{"compound": "orthorhombic RuCu3", "space_group": "Pmmm, #47", "method": "PET-MAD-S 1.6 (machine-learned potential)", "remark": "without LO-TO splitting", "highest-frequency Γ mode without LO–TO splitting [cm-1]": 241}
{"compound": "rhombohedral PtTe", "space_group": "R-3m, #166", "method": "optB88-vdW", "remark": "without LO-TO splitting", "highest-frequency Γ mode without LO–TO splitting [cm-1]": 165, "lab value": "PtTe (R-3m): highest zone-centre phonon = 185.1 cm⁻¹ (film, Raman)"}
{"compound": "rhombohedral K3Cu3P2", "space_group": "R-3m, #166", "system": "at 2 GPa", "method": "hybrid DFT (HSE06)", "remark": "without LO-TO splitting", "highest-frequency Γ mode without LO–TO splitting [cm-1]": 379}
{"compound": "tetragonal InGaTe2", "space_group": "I4/mcm, #140", "system": "-1.5% uniaxial strain along [100]", "method": "DFT (r2SCAN)", "remark": "doubtful: differences from other cells or methods may come from unequal k-meshes, smearings or other settings; without LO-TO splitting", "highest-frequency Γ mode without LO–TO splitting [cm-1]": 229}
{"compound": "monoclinic RbTaSBr4", "space_group": "C2, #5", "method": "PET-OMat-S+D3(BJ) (machine-learned potential)", "remark": "without LO-TO splitting", "highest-frequency Γ mode without LO–TO splitting [cm-1]": 468}
{"compound": "cubic Si4GeC3", "space_group": "P-43m, #215", "system": "+1.6% biaxial strain in the (001) plane", "method": "optB88-vdW", "remark": "doubtful: the result may have an error that comes from the set-up or the analysis; without LO-TO splitting", "highest-frequency Γ mode without LO–TO splitting [cm-1]": 653}
{"compound": "monoclinic CdHgZn2Se4", "space_group": "Cm, #8", "system": "-1% uniaxial strain along [100]", "method": "Stillinger-Weber (force field)", "remark": "without LO-TO splitting", "highest-frequency Γ mode without LO–TO splitting [cm-1]": 317}
{"compound": "tetragonal Ca8AgPd3", "space_group": "P422, #89", "method": "DFT (r2SCAN)", "remark": "without LO-TO splitting", "highest-frequency Γ mode without LO–TO splitting [cm-1]": 205}
{"compound": "Sc4CB", "space_group": "P2/m", "method": "DFT-PBEsol", "remark": "without LO-TO splitting", "highest-frequency Γ mode without LO–TO splitting [cm-1]": 584}
{"compound": "GeBiF5", "space_group": "C2/c", "system": "on the lattice of SnBiF5", "method": "DFT (r2SCAN)", "remark": "doubtful: it relaxed to a cell whose proportions differ from the given one's by over 8%; without LO-TO splitting", "highest-frequency Γ mode without LO–TO splitting [cm-1]": 498}
{"compound": "orthorhombic SnSi2Ge3", "space_group": "Imm2, #44", "method": "DFT (r2SCAN)", "remark": "without LO-TO splitting", "highest-frequency Γ mode without LO–TO splitting [cm-1]": 403}
{"compound": "hexagonal Au3Pd2In", "space_group": "P-6m2, #187", "method": "DFT (r2SCAN)", "remark": "without LO-TO splitting", "highest-frequency Γ mode without LO–TO splitting [cm-1]": 211}
{"compound": "orthorhombic Cs2H2FCl3", "space_group": "Fmm2, #42", "system": "+2.4% uniaxial strain along [100], other dimensions held", "method": "DFT-PBEsol", "remark": "without LO-TO splitting", "highest-frequency Γ mode without LO–TO splitting [cm-1]": 2619}
{"compound": "rhombohedral Zn5S2SeTe2", "space_group": "R3m, #160", "system": "+1.5% uniaxial strain along [1-100], other dimensions held", "method": "DFT (r2SCAN)", "remark": "without LO-TO splitting", "highest-frequency Γ mode without LO–TO splitting [cm-1]": 323}
{"compound": "cubic AuNi", "space_group": "Pm-3m, #221", "method": "hybrid DFT (HSE06)", "remark": "without LO-TO splitting", "highest-frequency Γ mode without LO–TO splitting [cm-1]": 205}
{"compound": "SrPb3Se4", "space_group": "Cmmm", "method": "PET-OMat-S (machine-learned potential)", "remark": "without LO-TO splitting", "highest-frequency Γ mode without LO–TO splitting [cm-1]": 144}
{"compound": "AuSiAs", "space_group": "R3m", "system": "-1.5% uniaxial strain along [11-20]", "method": "DFT (r2SCAN)", "remark": "without LO-TO splitting", "highest-frequency Γ mode without LO–TO splitting [cm-1]": 488}
{"compound": "orthorhombic Ir2In2B", "space_group": "Immm, #71", "system": "at 1.5 GPa", "method": "hybrid DFT (HSE06)", "remark": "without LO-TO splitting", "highest-frequency Γ mode without LO–TO splitting [cm-1]": 628}
{"compound": "orthorhombic Cs2CaS2", "space_group": "Ibam, #72", "method": "DFT-PBEsol", "remark": "without LO-TO splitting", "highest-frequency Γ mode without LO–TO splitting [cm-1]": 309}
{"compound": "tetragonal RhPt2Sn", "space_group": "P4/mmm, #123", "system": "-1.2% uniaxial strain along [110]", "method": "hybrid DFT (HSE06)", "remark": "without LO-TO splitting", "highest-frequency Γ mode without LO–TO splitting [cm-1]": 210}
{"compound": "cubic ScNi4Au", "space_group": "F-43m, #216", "system": "+1.2% uniaxial strain along [111]", "method": "DFT-PBEsol", "remark": "without LO-TO splitting", "highest-frequency Γ mode without LO–TO splitting [cm-1]": 367}
{"compound": "trigonal Ti2S2SeTe", "space_group": "P3m1, #156", "method": "rVV10", "remark": "without LO-TO splitting", "highest-frequency Γ mode without LO–TO splitting [cm-1]": 343}
{"compound": "hexagonal MgLaSn", "space_group": "P6_3/mmc, #194", "method": "hybrid DFT (HSE06)", "remark": "without LO-TO splitting", "highest-frequency Γ mode without LO–TO splitting [cm-1]": 266}
{"compound": "Ca2HfVSb4", "space_group": "P2/m", "system": "on the lattice of Ca2HfZrSb4", "method": "DFT (r2SCAN)", "remark": "without LO-TO splitting", "highest-frequency Γ mode without LO–TO splitting [cm-1]": 188}
{"compound": "orthorhombic HfTi2Au2NiAl3", "space_group": "Amm2, #38", "method": "DFT-PBEsol", "remark": "without LO-TO splitting", "highest-frequency Γ mode without LO–TO splitting [cm-1]": 370}
{"compound": "cubic MoWV4", "space_group": "F-43m, #216", "method": "HISS", "remark": "without LO-TO splitting", "highest-frequency Γ mode without LO–TO splitting [cm-1]": 472}
{"compound": "rhombohedral InGa2AlSb4", "space_group": "R3m, #160", "method": "DFT-PBEsol", "remark": "without LO-TO splitting", "highest-frequency Γ mode without LO–TO splitting [cm-1]": 314}
{"compound": "RbCs2As", "space_group": "Fm-3m", "method": "PET-MAD-S 1.6 (machine-learned potential)", "remark": "without LO-TO splitting", "highest-frequency Γ mode without LO–TO splitting [cm-1]": 89}
{"compound": "trigonal InAl3P2As2", "space_group": "P3m1, #156", "method": "DFT-PBEsol", "remark": "without LO-TO splitting", "highest-frequency Γ mode without LO–TO splitting [cm-1]": 430}
{"compound": "tetragonal W4Rh", "space_group": "I4/m, #87", "method": "SevenNet-l3i5 (machine-learned potential)", "remark": "without LO-TO splitting", "highest-frequency Γ mode without LO–TO splitting [cm-1]": 191}
{"compound": "rhombohedral In2Al2As3Sb", "space_group": "R3m, #160", "method": "GFN1-xTB (tight binding)", "remark": "without LO-TO splitting", "highest-frequency Γ mode without LO–TO splitting [cm-1]": 323}
{"compound": "tetragonal MgAg2SnTe4", "space_group": "I-4, #82", "method": "hybrid DFT (HSE06)", "remark": "without LO-TO splitting", "highest-frequency Γ mode without LO–TO splitting [cm-1]": 245}